Simulation summary

Within revPBE, body-centered cubic vanadium (under 20 GPa pressure) is found to have a volume of 12.5 Å³/atom. Experimentally, V (Im-3m) at ambient pressure has a volume of 13.83 Å³/atom (diffraction).

Within PBEsol, anatase-type zirconia (I41/amd) (biaxially strained by -2% in the (110) plane) is found to have a volume of 14.0 Å³/atom. As measured, unstrained ZrO2 (P21/c) has a volume of 11.74 Å³/atom (diffraction).

Within PBE+D3(BJ), orthorhombic BrPSi (Ima2) (uniaxially strained by +2% along [001]) is found to have a volume of 26.4 Å³/atom.

hexagonal Mn2STe (P-6m2) was studied in PBE, where its volume equals 19.6 Å³/atom.

Within PBEsol, Pb2ZrHfO6 (Pmm2) is found to have a volume of 14.3 Å³/atom.

Within MACE-MPA-0 (machine-learned potential), SnSi3O8 (Immm) (+1.5% biaxial strain in the (010) plane) is found to have a volume of 9.4 Å³/atom.

silicon-I was studied in PBE, where its volume equals 20.4 Å³/atom. Experimentally, it has a volume of 20.02 Å³/atom (298 K, diffraction).

tetragonal Ga2NP (P-4m2) was studied in RPBE, where its volume equals 16.4 Å³/atom.

trigonal Cl2KNa (P-3m1) was studied in PET-OMat-S (machine-learned potential), where its volume equals 27.6 Å³/atom.

Within PBE, trigonal C2GePb3 (P3m1) is found to have a volume of 23.6 Å³/atom.

Within PBEsol, cubic N2O6Zn (Pa-3) (uniaxially strained by -1.5% along [111]) is found to have a volume of 11.6 Å³/atom.

Within PET-OMat-S (machine-learned potential), C54-titanium disilicide (biaxially strained by +3% in the (001) plane) is found to have a volume of 14.9 Å³/atom. Experimentally, unstrained TiSi2 (Fddd) has a volume of 14.14 Å³/atom (diffraction).

rhombohedral magnesium tin nitride (R3m) (biaxially strained by +1% in the (11-20) plane) was studied in PET-MAD-S 1.6 (machine-learned potential), where its volume equals 14.3 Å³/atom.

Within PBE, ScNi2 (Fd-3m) is found to have a volume of 13.8 Å³/atom. Measurements on it find a volume of 13.72 Å³/atom (diffraction).

tetragonal NiZr2 (I4/mcm) (biaxially strained by -2.4% in the (001) plane) was studied in EAM (force field), where its volume equals 17.5 Å³/atom. When unstrained NiZr2 (I4/mcm) is measured, the volume is 18.32 Å³/atom (diffraction).

Within PBEsol, InAl5 (C2/m) (+3% uniaxial strain along [001]) is found to have a volume of 17.7 Å³/atom.